Simulation summary

lithium fluoride (#225)
functional: r²SCAN+D4
cell volume per atom: 7.8 Å3/atom
measured: volume = 8.17 Å³/atom (diffraction)

tungsten dinitride (#187), -1% uniaxial strain along [1-100]
functional: DFT-r2SCAN
static dielectric constant ε_0: 13.3

alpha-silicon nitride (#159)
functional: PBE0
calculated direct band gap: 6.896 eV
measured: optical gap = 5.6 eV (powder, diffuse reflectance edge)

Al3La2O9Sc (#65)
functional: SevenNet-0 (machine-learned potential)
heat of formation: -3.19 eV atom⁻¹

CoNi2W (#216), on the lattice of FeCoNi2
functional: DFT-PBE
DOS within ~0.2 eV of E_F: 1.026 states/eV per atom
mean Fermi velocity ⟨v_F⟩: 2.144 10⁵ m/s
largest local magnetic moment (spin contribution): 0.000 Bohr magnetons

L10 MnPt, -1% biaxial strain in the (110) plane
functional: optB88-vdW
remark: not the ground state
cell volume per atom: 14.9 Å3/atom
measured: unstrained MnPt (P4/mmm): volume = 14.66 Å³/atom (diffraction)

rock-salt RbI (Fm-3m)
functional: DFT-PBE
lattice constant a: 7.492 Å
density: 3.354 g/cm^3
mean nearest-neighbour distance: 3.746 Å
measured: a = 7.32 Å (rocksalt), density = 3.55 g/cm³ (NaCl type)

NbTa5IrPt (Pmm2), +1% biaxial strain in the (100) plane
functional: DFT-r2SCAN
distance from Ta to its farthest first-shell neighbor: 3.187 Å
strain perpendicular to the (100) plane: -0.538 %

tetragonal BTO
functional: DFT-HSE06
calculated energy gap: 3.27 eV
measured: band gap = 3.2 eV (tetragonal)

spinel iron thioindate, no spin
functional: DFT-PBE
DOS within ~0.4 eV of E_F: 0.899 states/eV per atom

trigonal platinum dibismuthide (#157)
functional: DFT-PBE
heat of formation: -0.19 eV atom⁻¹

ordered In0.875Al0.125P0.375Sb0.625 (#156), +2.4% biaxial strain in the (0001) plane
functional: DFT-PBEsol
strain-induced change in total energy: 9.603 meV per atom
half-trace of the in-plane stress tensor (compression negative): 2.276 GPa

2H-Si0.5Ge0.5, -3% uniaxial strain along [11-20]
functional: GFN1-xTB (tight binding)
strain-induced change in total energy: 7.614 meV per atom
uniaxial stress (tension positive): -3.578 GPa

Li (Fm-3m), +3% biaxial strain in the (111) plane
functional: DFT-PBEsol
lattice constant a: 4.387 Å
density: 0.546 g/cm^3
mean nearest-neighbour distance: 3.057 Å
shortest Li–neighbor distance in the first coordination shell: 3.057 Å
distance from Li to its farthest first-shell neighbor: 3.147 Å
strain perpendicular to the (111) plane: -1.494 %
measured: unstrained Li (ccp, Fm-3m): density = 0.5445 g/cm³ (78 K); unstrained Li (β, fcc, Fm-3m): a = 4.379 Å

CaGaO6SrTa (#82), +2.4% biaxial strain in the (001) plane
functional: DFT-r2SCAN
cell volume per atom: 12.3 Å3/atom

CsAlSiO4 (P63)
functional: DFT-PBEsol
heat of formation: -2.86 eV atom⁻¹

Co2Ir (#139)
functional: DFT-PBE
remark: not the ground state
density: 14.07 g/cm^3
mean nearest-neighbour distance: 2.518 Å
lattice constant a: 2.629 Å
Ir-site bond length averaged over the 12 nearest neighbours: 2.617 Å

K2NbO6Sb (#225)
functional: DFT-PBE
calculated direct band gap: 2.033 eV

HgGeO3 (R32)
functional: DFT-PBE
cell volume per atom: 12.3 Å3/atom

YZn5 (#191)
functional: DFT-PBE
cell volume per atom: 16.9 Å3/atom
measured: volume = 17.00 Å³/atom (diffraction)

BiLiMnO4 (#74)
functional: PBE+U
net spin moment: 0.00 μB per atom

ordered Sn0.5Ge0.25Si0.25O2 (#44), -1.2% biaxial strain in the (001) plane
functional: SevenNet-l3i5+D3(BJ) (machine-learned potential)
strain-induced change in total energy: 2.875 meV per atom
half-trace of the in-plane stress tensor (compression negative): -3.698 GPa

AlGe2V (#160)
functional: DFT-PBEsol
cell volume per atom: 18.1 Å3/atom

ordered Cd0.25Zn0.75O (#156)
functional: PBE+D3
bulk modulus K: 114 GPa

WPb2 (P6222), on the lattice of WSn2
functional: MACE-MPA-0 (machine-learned potential)
remark: without LO-TO splitting
ω_max(Γ): 171 cm^-1

2H-aluminum nitride
functional: DFT-PBEsol
remark: without LO-TO splitting
ω_max(Γ): 718 cm^-1
measured: AlN (F-43m): highest zone-centre phonon = 646 cm⁻¹ (film, infrared spectroscopic ellipsometry)

AlCl6Cs2Na (#225)
functional: revPBE
calculated direct band gap: 4.365 eV

CoMo2Ni (#156), on the lattice of Mo2RuCo
functional: DFT-PBEsol
net spin moment: 0.22 μB per atom

GaSSb3Te5 (#160)
functional: PBE+D3(BJ)
cell volume per atom: 28.7 Å3/atom

ordered Zn0.25Cd0.75Se (#121), -1.6% uniaxial strain along [110]
functional: CHGNet 0.3.0+D3(BJ) (machine-learned potential)
cell volume per atom: 25.0 Å3/atom

LuO4Sb (#18)
functional: DFT-PBE
remark: without LO-TO splitting
ω_max(Γ): 682 cm^-1

SZO (#74)
functional: PBEsol0
calculated direct band gap: 5.928 eV